{"compound": "fluorite-type CuAl2", "space_group": "Fm-3m", "method": "rSCAN", "cell volume per atom [Å³ per atom]": 15.7, "measured": "CuAl2 (I4/mcm): volume = 14.96 Å³/atom (diffraction)"}
{"compound": "CoNiRuSi₆", "space_group": "P3m1, No. 156", "method": "DFT (PBE)", "cell volume per atom [Å³ per atom]": 13.7}